Computed values

Calculations on a (010)-cut slab of tungsten molybdenum silicide WMoSi4 (about 8 Å thick ({001} on the underlying tetragonal axes), with Ge for the outermost Si) with RPBE yield a vacuum work function of 4.3 eV.
With DFT (LDA), we obtain for a (10-10)-oriented surface of anti-CdI2-type Ti2O (P-3m1) (7.7 Å film) a vacuum work function of 3.4 eV.
With DFT-PBEsol, we obtain for a (11-20)-oriented surface of WC-type NbN (4.4 Å film) a vacuum work function of 3.9 eV. Experiment gives NbN (phase not stated) a work function of 3.92 eV.
Calculations on a neutral Se-on-Nb antisite in a sheet of NbSSe (36-atom cell) with DFT-PBEsol (remark: doubtful) yield a vacuum work function of 5.8 eV.
Calculations on a (11-20)-oriented surface of hexagonal hafnium selenide HfSe (P-6m2) (8.7 Å film) with DFT-PBEsol yield a vacuum work function of 3.6 eV.
With DFT-PBE, we obtain for a (110)-cut slab of indium antimonide InSb (about 12 Å thick, with N for the outermost Sb) a vacuum work function of 4.0 eV.
Calculations on the (001) surface of RhGe (Pnma) (6.5 Å film) with DFT (LDA) yield a vacuum work function of 4.8 eV.
With r2SCAN+SOC, we obtain for a (100)-oriented surface of orthorhombic zirconium titanium silicide ZrTiSi2 (Pmn21) (9.2 Å film) a vacuum work function of 3.7 eV.
Calculations on a (001)-oriented surface of orthorhombic hafnium zirconium nitride HfZr2N3 (Immm) (9.6 Å film) with DFT-PBEsol yield a vacuum work function of 2.8 eV.
With DFT-PBEsol, we obtain for the (111) surface of NiSi2 (Fm-3m) (6.2 Å film) a vacuum work function of 4.5 eV. When NiSi2 (Fm-3m) is measured, the work function is 5.03 eV.
With DFT (LDA), we obtain for a 2D sheet of rhombohedral GeSb2Te4 (R3m) (2 layers) (remark: doubtful) a vacuum work function of 4.5 eV.
With DFT-PBEsol, we obtain for a (010)-oriented surface of orthorhombic tungsten niobium oxide WNbO4 (Cmmm) (3.5 Å film) a vacuum work function of 5.1 eV.
Calculations on a (001)-oriented surface of hessite (Ag2Te) (3.8 Å film) with DFT-PBEsol (remark: doubtful) yield a vacuum work function of 3.8 eV.
Calculations on a (001)-oriented surface of monoclinic AgCu intermetallic (C2/m) (8.6 Å film) with DFT-r2SCAN yield a vacuum work function of 4.4 eV.
With vdW-DF-C09, we obtain for the (001) surface of rock-salt TiC (Fm-3m) (10.7 Å film) a vacuum work function of 4.6 eV. As measured, the (001) surface of TiC (Fm-3m) has a work function of 3.8 eV ((001) face, experiment quoted from Oshima et al.).
Calculations on a (100)-oriented surface of monoclinic ZrTiGe2Si2 (C2) (8.7 Å film) with DFT-PBEsol yield a vacuum work function of 4.1 eV.
With DFT-PBE, we obtain for the (110) surface of half-Heusler MgNiBi (F-43m) (4.4 Å film) a vacuum work function of 4.0 eV.
With DFT-PBE, we obtain for the (111) surface of LuIn3 (Pm-3m) (5.2 Å film) a vacuum work function of 3.6 eV.
Calculations on the (110) surface of MnIrB4 (Pmm2) (4.8 Å film) with DFT-PBE (remark: doubtful) yield a vacuum work function of 5.2 eV.
Calculations on a 2D sheet of orthorhombic nickel niobium sulfide NiNb2S5 (Cmcm) (2 layers) with DFT-PBEsol yield a vacuum work function of 5.5 eV.
With DFT-PBEsol, we obtain for the (001) surface of β-SbO2 (C2/c) (9.1 Å film) a vacuum work function of 6.3 eV.
With DFT-PBE, we obtain for a (001)-oriented surface of cubic Ti2C (4.3 Å film) a vacuum work function of 3.8 eV.
Calculations on a (100)-oriented surface of tetragonal cerium nickel gallium arsenide CeNi2GaAs (I4mm) (6.1 Å film) with DFT-PBEsol yield a vacuum work function of 3.9 eV.
Calculations on a (010) film of PtNiSi2 (about 12 Å thick (on the ordered crystal's own axes), with Pd for the outermost Pt) with DFT-PBEsol yield a vacuum work function of 4.4 eV.
With DFT-PBEsol, we obtain for the (001) surface of epsilon-FeSi (P213) (4.4 Å film) (remark: doubtful) a vacuum work function of 4.7 eV.
Calculations on a (110)-cut slab of LiIrGa2 intermetallic (about 8 Å thick, with Cd for the outermost Li) with DFT-PBEsol yield a vacuum work function of 4.3 eV.
Calculations on a (111)-oriented surface of L12 TaCo3 (8.3 Å film) with DFT-PBE yield a vacuum work function of 4.6 eV.
Calculations on a sheet of SnSTe with DFT-PBEsol yield a vacuum work function of 4.9 eV.
Calculations on the (110) surface of Ti2ZnSi (Pmmm) (6.7 Å film) with DFT-PBE yield a vacuum work function of 4.3 eV.
With revTPSS, we obtain for a Br substitutional on Se in a sheet of hafnium selenide HfSe2 (12.5% Br) (remark: doubtful) a vacuum work function of 5.0 eV.
Calculations on a (100)-oriented surface of orthorhombic zirconium nickel silicide ZrNiSi2 (Pmn21) (5.8 Å film) with optB86b-vdW yield a vacuum work function of 4.3 eV.
Calculations on a (010)-oriented surface of orthorhombic tantalum niobium nitride TaNbN2 (Imm2) (7.2 Å film) with DFT-HSE06 yield a vacuum work function of 4.8 eV.